{"compound": "YPd2Sn", "space_group": "Fm-3m", "method": "HSE", "E_f [eV per atom]": -1.07}
{"compound": "TaZrMo4", "space_group": "F-43m", "method": "MACE-MPA-0 (machine-learned potential)", "lowest q = 0 optical phonon frequency ν_opt (minus sign if imaginary) [cm-1]": 111.6}
{"compound": "Hf2TiTe6", "space_group": "C2/m", "method": "LAK", "remark": "doubtful: it includes the strain energy of another functional's geometry", "E_f [eV per atom]": -0.78}
{"compound": "WTiN", "space_group": "P2/m", "system": "lattice fixed to that of WMoN", "method": "HISS", "calculated band gap Eg [eV]": 0.00}
{"compound": "K3OI", "space_group": "Pm-3m", "method": "r²SCAN", "volume per atom [Å^3/atom]": 29.7, "measured": "volume = 29.49 Å³/atom (diffraction)"}
{"compound": "InAl4As4Sb", "space_group": "I-4m2", "method": "PET-MAD-S 1.6 (machine-learned potential)", "E_f [eV per atom]": -0.47}
{"compound": "RuPt", "space_group": "P4/mmm", "method": "GGA-PBEsol", "remark": "without LO-TO splitting", "ω_max(Γ) [cm-1]": 212}
{"compound": "Ti6Al2N", "space_group": "Fm-3m", "method": "MACE-MPA-0 (machine-learned potential)", "modulus of rigidity (Hill average) [GPa]": 49.11, "E_VRH [GPa]": 132.2, "elastic constant C11 [GPa]": 164.9, "elastic constant C12 [GPa]": 131.9, "elastic constant C44 [GPa]": 97.81, "VRH Poisson's ratio": 0.346}
{"compound": "Pt2Mo-type MoNi2", "method": "GGA-PBEsol", "bulk elastic modulus [GPa]": 259}
{"compound": "Mo2IrNi", "space_group": "Pmm2", "method": "GGA-PBEsol", "bulk elastic modulus [GPa]": 301}
{"compound": "Ti2NiAg", "space_group": "Fm-3m", "system": "lattice fixed to that of Sc2NiAg", "method": "HSE", "net magnetization [Bohr magnetons per atom]": 0.80}
{"compound": "Hf4RhIn", "space_group": "P4/mmm", "method": "GGA-PBEsol", "volume per atom [Å^3/atom]": 19.9}